CdI2-type nickel dioxide, (0001) plane strained biaxially by +0.5% by DFT-LDA -> atomic volume 9.0 Å3/atom
As2PbS2Te2 in R-3m by rVV10 -> atomic volume 27.0 Å3/atom
gallium selenide, 2D sheet, +0.5% uniaxial strain along the shortest lattice vector by DFT (PBE) -> theoretical lowest direct bandgap 1.868 eV
Na3SbSe3 in P213 by DFT (PBE) -> length of lattice vector a 9.082 Å, ρ 3.791 g/cm3, average nearest-neighbor distance 2.805 Å; vs experiment: a = 9.023 Å (single crystal, 123 K, single-crystal X-ray diffraction)
Ti2NbVO8 in Pmmm, -0.5% biaxial strain in the (001) plane by PET-OMat-S (machine-learned potential) -> E_strain 0.933 meV atom⁻¹, average in-plane stress (tensile positive) -2.712 GPa
MgZn3S4 in Pmm2, +3% biaxial strain in the (001) plane by DFT (PBE) -> theoretical lowest direct bandgap 2.047 eV; vs experiment: Zn0.75Mg0.25S (alloy, P63mc): band gap 3.95 eV (film, 300 K, optical transmission)
CoSb2Te4, 2D sheet, in-plane strain: +1.5%, biaxial by DFT (PBE) -> vacuum work function 4.20 eV
Co2In5Zr4 in P2/m, (001) plane strained biaxially by -1.5% by DFT (PBE) -> near-Fermi-level density of states (DOS, window half-width ≈ 0.4 eV) 0.551 states/eV per atom, E_strain 4.964 meV atom⁻¹, average in-plane stress (tensile positive) -2.609 GPa
Ba2ZrSnO6 in P4/mmm, -0.5% biaxial strain in the (001) plane by DFT (PBEsol) (remark: doubtful) -> reciprocal of the direction-averaged inverse hole effective mass 1.186 m_0
CdMgO6Sn2 in R3 by DFT (PBE) -> bulk modulus K 132 GPa
Sr3PCl3 in Pm-3m by RPBE+D3 -> reciprocal of the direction-averaged inverse hole effective mass 0.414 m_0
Ge2SiC in P-4m2, +1% biaxial strain in the (100) plane by DFT (r2SCAN) -> theoretical bandgap energy 0.00 eV